According to r²SCAN, LaCo₉Si₄ (#140) has a magnetic moment of 0.72 μB/atom.
According to r²SCAN, the (211) surface of Co2TiSi (Fm-3m) has a workfunction of 3.88 eV.
At the r²SCAN level, SrMo₂O₅ (#47) shows a formation energy from the elements of -2.20 eV/atom.
At the r²SCAN+rVV10 level, WOSe (#156) shows a magnetic moment of 0.00 μB/atom.
At the r²SCAN+U level, LaNiInRuO₆ (#5) shows a ρ of 6.04 g cm⁻³ and an energy above the lowest-energy combination of other phases of 139 meV atom⁻¹.
At the HSE06 level, K₂CuCo₂(SH)S₃ (#39) shows a calculated minimum direct band gap of 2.52 eV.
Experimentally, YCo5 (P6/mmm) has a volume of 14.06 Å³/atom (diffraction). According to r²SCAN, YCo5 (Imma) has a volume of 13.8 Å3/atom.
According to r²SCAN, Mn₄CN (#187) has a volume of 10.9 Å3/atom.
According to DD-RSH-CAM with spin-orbit coupling, BaCl2 (P42/mnm) has an offset of the lowest direct gap above the band gap calculated with DD-RSH-CAM of 0.00 eV.
At the r²SCAN+U level, Be₂CoAl₃O₈ (#14) (NSP calculation) shows a calculated band-gap energy of 3.82 eV.
At the HSE06 level, AlOsO₄ (#12) shows a calculated band-gap energy of 1.59 eV.
At the r²SCAN+rVV10 level, V₃Sb₂ (#11) shows a formation energy from the elements of -0.24 eV/atom.
According to r²SCAN, V₃MnC₂ (#7) has a rigidity modulus of 120 GPa and a Young's modulus (Y) of 302 GPa.
According to r²SCAN, MgTiNb₂ (#164) has a volume of 18.8 Å3/atom.
According to r²SCAN, Pr2Co2In (I41/amd) (remark: 4f moments left out) has a magnetic moment of 0.39 μB/atom.
According to r²SCAN+U, Fe₃Si₄O₁₂ (#2) has a ρ of 3.38 g cm⁻³ and an energy above the lowest-energy combination of other phases of 33 meV atom⁻¹.